{"formula": "(110)-oriented HfTiNbSn surface", "sg": "P4mm", "case": "9.9 Å film", "xc": "HSE06", "workfunction [eV]": 4.44}
{"formula": "Pd3AuSn2Sb6", "sg": "R-3", "case": "neutral Pd on the Sn site, 24-atom cell, from the pure elements", "xc": "vdW-DF-cx", "remark": "doubtful: it includes the strain energy of another functional's geometry", "ΔEf [eV]": 0.77}
{"formula": "tetragonal BaO2", "sg": "I4/mmm", "case": "O-site Be, 1 in 32", "xc": "WC", "remark": "doubtful: it includes the strain energy of another functional's geometry", "substitution energy [eV]": 2.76}
{"formula": "Hf3SnSSe7", "sg": "P3m1", "case": "neutral missing Se atom (site 3 of 7), 36-atom cell", "xc": "EV93", "remark": "doubtful: the moment doesn't fit the electron count, so bands are partly filled on this k-mesh", "total spin magnetic moment of the cell [Bohr magnetons]": 1.855, "largest local magnetic moment (spin contribution) [Bohr magnetons]": 0.385}
{"formula": "Cd2SSe", "sg": "Pmmn", "case": "neutral S on the Se site, 32-atom cell", "xc": "HSE06", "calculated widest DOS gap near the Fermi level EF [eV]": 0.668, "calculated highest occupied to lowest unoccupied eigenvalue gap [eV]": 0.668}
{"formula": "Mg4In3Ga", "sg": "P4/mmm", "xc": "HSE06", "density of states within about 0.2 eV of the Fermi energy [states/eV per atom]": 0.320}
{"formula": "Mg2Cd4S5Se", "sg": "Cm", "case": "Cd-site Mn (site 2 of 4), 1 in 12", "xc": "HSE06", "remark": "doubtful: it includes the strain energy of another functional's geometry", "substitution energy [eV]": -0.78}
{"formula": "ZrNiGe", "sg": "P4/nmm", "case": "Ge-site As, 1 in 8", "xc": "r²SCAN+SOC", "density of states within about 0.4 eV of the Fermi energy [states/eV per atom]": 0.518}
{"formula": "CsGaS3", "sg": "P21/c", "case": "neutral missing S atom (site 2 of 3), 40-atom cell", "xc": "HSE06", "calculated widest DOS gap near the Fermi level EF [eV]": 3.681, "calculated highest occupied to lowest unoccupied eigenvalue gap [eV]": 3.681, "experimental value": "undoped CsGaS3 (P21/c): band gap = 2.78 eV (powder, optical absorption edge)"}
{"formula": "lithium niobite (LiNbO2)", "case": "Nb-site Ga, 1 in 8", "xc": "r2SCAN", "cell length a [Å]": 2.902, "c-axis length [Å]": 10.39, "avg. dopant–NN distance (6 neighbors) [Å]": 2.085, "change in average atomic volume [%]": -0.503}
{"formula": "Zr2CoNiSb2", "sg": "I-42d", "xc": "PBEsol", "average volume per atom [Å³/atom]": 18.4}
{"formula": "(110)-oriented V4W3Mn surface", "sg": "P4/mmm", "case": "10.6 Å film", "xc": "r2SCAN", "⟨dNN⟩ [Å]": 2.530, "z_max − z_min of the slab's atomic positions [Å]": 8.656, "separation of the closest pair of atoms [Å]": 2.319}